DFT results

## Fr$_{2}$ZnTe$_{2}$ in C2/c, No. 15
r2SCAN meta-GGA results
computed largest energy gap near the Fermi level: 2.202 eV
computed energy gap between occupied and unoccupied states: 2.202 eV

## PdPtAuZn in I4/mmm, No. 139
DFT (PBEsol) results
mean atomic volume: 14.8 A^3/atom

## HgZnSe$_{2}$ in I$\bar{4}$2d, No. 122, (1 1 0) facet, film thickness 10.4 Å
HSE06 hybrid DFT results
⟨d$_{NN}$⟩: 2.481 Å
vertical distance between the film's topmost and bottommost nuclei: 8.961 Å
minimum nearest-neighbour distance: 2.396 Å

## In2Ga2AlSb5 in I-4m2
PET-OMat-S+D3(BJ) (machine-learned potential) results
lowest optical-branch frequency at the BZ center (negative for an imaginary mode): 33.78 1/cm

## Co4Pt5Ni in P4/mmm
MACE-MPA-0 (machine-learned potential) results
elastic stiffness constant C$_{44}$: 127.7 GPa
Poisson's ratio (Voigt–Reuss–Hill average): 0.306
longitudinal wave speed c$_{L}$ in a polycrystal: 4.854 km/s
polycrystalline shear wave velocity: 2.564 km/s
θ$_{D}$^el: 358.3 K

## TiPd$_{8}$ in I4/mmm, No. 139
MACE-MPA-0 (machine-learned potential) results
remark: without LO-TO splitting
highest phonon wavenumber at q = 0 (without LO–TO splitting): 191 1/cm

## Ga$_{8}$As$_{5}$SeSb$_{2}$ in P1, No. 1, near configuration
HSE06 hybrid DFT results
remark: doubtful: it includes the strain energy of another functional's geometry
energy of the pair relative to the two isolated defects: 0.008 eV

## Sc$_{2}$S$_{3}$ in C2/c, No. 15, (0 1 0) facet, film thickness 16.3 Å
SevenNet-0 (machine-learned potential) results
surface formation energy: 0.48 J m⁻²

## ErIr2Si2 in #139
DFT (PBEsol) results
DOS within ~0.4 eV of E$_{F}$: 1.165 states/eV per atom
spin polarization P close to the Fermi level: -74.33 %
highest spin magnetic moment among all atomic sites: 2.548 μ_B
measured: ordered moment 8.76 μB (for Er, neutron diffraction and Mössbauer study)

## ZrTi$_{6}$Sb$_{6}$ in P6/mmm, No. 191, hafnium-for-titanium substitution (Hf$_{\mathrm{Ti}}$), 1 of 12 replaced
DFT (PBEsol) results
substitutional energy: 0.39 eV

## MgLaRhSi$_{2}$ in I$\bar{4}$m2, No. 119, (1 0 0) facet, film thickness 8.2 Å
HISS results
computed VBM–CBM gap: 0.00 eV

## RuCo$_{4}$Al$_{5}$ in P4/mmm, No. 123, (1 1 0) facet, film thickness 8.1 Å
HSEsol results
DOS within ~0.2 eV of E$_{F}$: 0.377 states/eV per atom